Computed values

[rigid-ion Morse (force field)] tetragonal ordered Si0.75Ge0.25O2 (P-4m2): volume = 17.9 Å3/atom
[PBEsol] ZrTiO4 (C2/m): volume = 12.7 Å3/atom
[PET-OMAD-S+D3(BJ) (machine-learned potential)] 2H-CdI2 (P-3m1): volume = 32.2 Å3/atom; vs experiment: CdI2 (P3m1): volume 35.47 Å³/atom (diffraction)
[LDA] rhombohedral Co3NiSi4 (R3): volume = 10.5 Å3/atom
[r2SCAN] CuAu-ordered Ga2AsP (P-4m2): volume = 21.5 Å3/atom
[PBEsol] monoclinic NbWGe2Si2 (Cm): volume = 14.7 Å3/atom
[PET-MAD-S 1.6 (machine-learned potential)] tetragonal ordered Cs0.5K0.5F (P4/mmm): volume = 23.7 Å3/atom
[SevenNet-l3i5 (machine-learned potential)] monoclinic TaNb5S4O4 (Pm): volume = 17.6 Å3/atom
[PBE] double perovskite barium magnesium tungstate (Fm-3m): volume = 13.7 Å3/atom; vs experiment: volume 13.32 Å³/atom (diffraction)
[PBE] LiI (Fm-3m): volume = 27.3 Å3/atom; vs experiment: volume 27.00 Å³/atom (diffraction)
[PBE] rhombohedral SiTiN2 (R-3m): volume = 8.7 Å3/atom
[PBEsol] SrGa2Al2 (C2/m): volume = 21.4 Å3/atom
[EAM (force field)] tetragonal PtAu (P4/mmm): volume = 17.0 Å3/atom
[MACE-MPA-0 (machine-learned potential)] trigonal NiCuAl3 (P3m1): volume = 14.2 Å3/atom
[r2SCAN+rVV10] trigonal calcium iodide (CaI2) (P-3m1): volume = 40.2 Å3/atom
[MACE-MPA-0 (machine-learned potential)] monoclinic ordered TiSi0.5Ge0.5 (C2/m): volume = 15.3 Å3/atom